vdW-DF2 predicts that a Ta₂NbAsP₂(110) slab (No. 38) (9.5 Å film) has a workfunction of 4.8 eV.
r²SCAN+SOC gives NaAcPb₂S₄ (No. 139) a CBM effective mass of 0.11 m₀.
r²SCAN+D3(BJ) predicts that LaSAt (R-3m) has a cell length a of 4.734 angstrom and a cell length c of 33.85 angstrom.
OFR2 gives a P-for-O substitution (P_{O}) (site 2 of 4) in monoclinic lanthanum vanadate (1 in 16) a total spin moment per cell of 1 Bohr magnetons and a largest atomic spin magnetic moment of 0.596 Bohr magnetons.
r²SCAN predicts that As substituting for Ge in TiRuGe (Pnma) (1 in 8) has a N(E) within ~0.4 eV of EF of 0.487 states/eV per atom.
PET-OMat-S (machine-learned potential) gives MoCo3Al2 (P4/mmm) an average volume per atom of 12 Å³/atom.
r²SCAN predicts that a Cd-for-Cu substitution (CdCu) in cubic copper(I) nitride (1 in 24) (remark: doubtful) has a substitutional energy of 0.4 eV.
r²SCAN gives the (100) surface of Fe3Ir (Pmmn) (6.0 Å film) a magnetic moment of 2.5 Bohr magnetons per atom.
MACE-MPA-0 (machine-learned potential) gives LaBiO₃ (No. 14) a frequency of the lowest Γ-point optical mode (negative values denote imaginary frequencies) of 44.98 cm^-1.
HSE06 gives a MgCu₅(100) slab (No. 12) (11.6 Å film) a workfunction of 4.2 eV.
r²SCAN predicts that the (110) surface of Ti4CuGa5 (P4/m) (13.1 Å film) has a surface energy γ of 2.1 J/m^2.
Measurements on CsVCl3 (P63/mmc) find a volume of 26.79 Å³/atom (diffraction). PBEsol gives hexagonal CsVCl3 (P63/mmc) (remark: not the ground state) an average volume per atom of 26 Å³/atom.
PBEsol predicts that a film, in (010) orientation, of ScTiGe₄ (about 9 Å thick (on the ordered crystal's own axes)) has a cell length a of 3.719 angstrom, a lattice parameter b of 14.43 angstrom, an avg. NN distance rNN of 2.615 angstrom and a thickness d from the bottommost to the topmost atom of 7.751 angstrom.
r²SCAN predicts that a Zr₃Se₂(100) slab (No. 139) (5.5 Å film) has a workfunction of 3.6 eV.
PBEsol predicts that a HfRhCoGa(110) slab (No. 216) (8.6 Å film) has a magnetic moment of 0.0 Bohr magnetons per atom.
HSE06 predicts that the (001) surface of Hf2TaNbGe2 (Immm) (14.7 Å film) has a workfunction of 3.1 eV.
HISS+SOC predicts that a Lu₂Ni₂In(100) slab (No. 127) (3.6 Å film) (remark: doubtful) has a workfunction of 3.0 eV.
HSEsol predicts that a SnGe₂(001) slab (No. 74) (12.0 Å film, hydrogen-capped) (remark: doubtful: this k-mesh is coarse for a metal) has an electron affinity (EA) of 3.9 eV.
HSE12s predicts that La3Zn2 (I4/mmm) has a N(E) within ~0.4 eV of EF of 0.782 states/eV per atom.
HSE06 predicts that a neutral C interstitial (Cᵢ) in Ti₄SnTe₈ (No. 166) (26-atom cell) (remark: doubtful) has a total spin moment per cell of 2 Bohr magnetons and a largest atomic spin magnetic moment of 0.870 Bohr magnetons.
PBEsol predicts that HfTiMo2N4 (C2/m) has a ΘD (elastic) of 688.8 K.
r²SCAN gives Ti₂Zr₂Se₇Te (No. 6) (remark: doubtful: it includes the strain energy of another functional's geometry) a formation enthalpy of -1.4 eV per atom.
WC gives a MgPb₂Se₃(101̄0) slab (No. 164) (3.6 Å film) an ionization potential (IP) of 4.6 eV.
PET-OMat-S (machine-learned potential) predicts that a Fe-for-Cd substitution (FeCd) in chalcopyrite cadmium tin arsenide (No. 122) (1 in 8) has a substitutional energy of 1.1 eV.